Simulation summary

GeSi3O8 in P3, -1.6% uniaxial strain along [0001] by MACE-MPA-0 (machine-learned potential) → cell volume per atom 16.7 A^3/atom
matlockite-type barium hydride bromide, at the lattice parameters of BaFBr by PBE → lowest Γ-point phonon frequency excluding acoustic modes (imaginary reported as negative) 66.51 cm-1, direction-averaged optical dielectric constant 3.869, directionally averaged long-wavelength refractive index 1.967, birefringence n∥ − n⊥ relative to the optic axis -0.015
Ge2STe in Cm, -3% (100) biaxial strain by PBEsol → strain energy 13.84 meV atom⁻¹, average in-plane stress (σxx + σyy)/2 (tensile > 0) -3.296 GPa
CuZrSi2 in P4/nmm, -1% (001) biaxial strain by AM05 → density of electronic states g(E) within roughly 0.2 eV on either side of the Fermi level 0.396 states/eV per atom, strain energy 2.510 meV atom⁻¹, average in-plane stress (σxx + σyy)/2 (tensile > 0) -2.618 GPa
NbTaNa2O6 in R3, +2% (0001) biaxial strain by PBE → cell volume per atom 12.6 A^3/atom
Zn6Se5Te in P3m1 by PBEsol → G_VRH 27.12 GPa, Young's modulus (Voigt–Reuss–Hill average) 70.94 GPa, elastic stiffness constant C11 99.76 GPa, elastic stiffness constant C12 46.27 GPa, elastic stiffness constant C13 35.59 GPa
Pb5Sn2Si in P3m1 by PET-MAD-S 1.6 (machine-learned potential) → formation energy from the elements 0.24 eV atom⁻¹
Fe2SeTe in P-6m2, uniaxially strained by +1.5% along [1-100] by SevenNet-l3i5 (machine-learned potential) → strain energy 1.243 meV atom⁻¹, σ (uniaxial, tension positive) 1.577 GPa
Ga4As3Sb in Cm by PBEsol → formation energy from the elements -0.23 eV atom⁻¹
As (arsenic), nanosheet by LDA (remark: doubtful) → electron work function 4.10 eV
Ti3La4O12 in R-3 by PBE → cell volume per atom 12.6 A^3/atom [expt.: volume = 12.33 Å³/atom (diffraction)]
SiGe in P3m1, +2% uniaxial strain along [0001] by PBE → theoretical minimum vertical band gap 0.630 eV